Simulation summary

- MgAg (R-3m, #166): EAM (force field) (remark: doubtful: it relaxed to a cell whose proportions differ from the given one's by over 8%) V/N 19.5 Å³ per atom; vs observed: MgAg (Pm-3m): volume = 17.64 Å³/atom (diffraction)
- L12 LaPb3: DFT-PBE V/N 30.8 Å³ per atom; vs observed: volume = 30.16 Å³/atom (diffraction)
- Sn4Sb2BrCl (P2/m, #10): DFT (LDA) V/N 28.9 Å³ per atom
- Sc3InN4 (C2/m, #12): DFT-PBE V/N 11.9 Å³ per atom
- AgBiMo2O8 (I-4, #82): DFT-PBEsol V/N 13.1 Å³ per atom
- CdZnS2 (R3m, #160): DFT-PBEsol V/N 21.9 Å³ per atom
- Si2GeO6 (C222, #21): DFT-PBEsol V/N 14.7 Å³ per atom
- W3Mo2 (C2/m, #12): DFT-PBEsol V/N 15.5 Å³ per atom
- Ba2SrHg3 (P-3m1, #164): DFT-PBEsol V/N 32.9 Å³ per atom
- Ga4SbP3 (P-43m): PET-OMat-S (machine-learned potential) V/N 23.0 Å³ per atom
- Cd2SeTe (P3m1, #156): DFT-PBEsol V/N 31.3 Å³ per atom
- wurtzite cadmium selenide (P63mc, #186): PET-MAD-S 1.6+D3(BJ) (machine-learned potential) V/N 28.3 Å³ per atom; vs observed: volume = 28.05 Å³/atom (diffraction)